Computed values

Hf4SiP (I422) by SevenNet-0 (machine-learned potential) -> bulk modulus 167 GPa
yttrium orthoaluminate perovskite, uniaxially strained by -1.2% along [100] by DD-r2SCANH -> calculated band gap 8.64 eV
Ag2SiSe2Te (Cmc2_1, orthorhombic) by DFT (PBEsol) -> elastic Debye temperature 188.1 K
ZrTe2 (R-3m) by SCAN+rVV10 -> volume 32.1 Å³ per atom
ZrSHCl (R3m, rhombohedral), +2.4% axial strain along [1-100] at fixed cross-section by HSE06+D3(BJ) -> calculated smallest direct gap 3.045 eV, energy relative to the unstrained cell 5.338 meV/atom, uniaxial stress, positive in tension 4.325 GPa
AgCdPt3 (P2/m, monoclinic) by HSE06 hybrid DFT -> calculated band gap 0.00 eV
AgAuCuSbS4 (P222) by r2SCAN meta-GGA -> formation energy 0.09 eV per atom
Bi4Sn2CdBe (I-4, tetragonal) by HSE06 hybrid DFT -> density of states within about 0.2 eV of the Fermi level 0.033 states/eV per atom
Ga6NP2As3 (P3m1, trigonal) by GFN1-xTB (tight binding) -> lowest optical phonon at the zone centre (negative if imaginary) 35.38 cm⁻¹
Rh3Sb (I4/mmm, tetragonal) by r2SCAN+rVV10 -> formation energy -0.22 eV per atom
NiRhZn4 (I4/mmm, tetragonal) by DFT (PBEsol) -> density of states within about 0.2 eV of the Fermi level 0.370 states/eV per atom, shear modulus (Hill average) 52.48 GPa, Young's modulus (Hill average) 137.5 GPa, Drude plasma energy (mean over directions) 5.971 eV, Drude plasma energy (in the basal plane) 6.537 eV, Drude plasma energy (along c) 4.637 eV
PbHfO3 (lead hafnate) (R3m, rhombohedral), at 15 gigapascals by r2SCAN meta-GGA -> calculated band gap 3.33 eV [measured: PbHfO3 (perovskite, Pbam) at ambient pressure: band gap = 3.4 eV (optical measurement)]